DFT results

KCu4AsS4 (P21) by r²SCAN-L => V/N 19.6 Å3/atom [experiment: volume = 19.65 Å³/atom (293 K, diffraction)]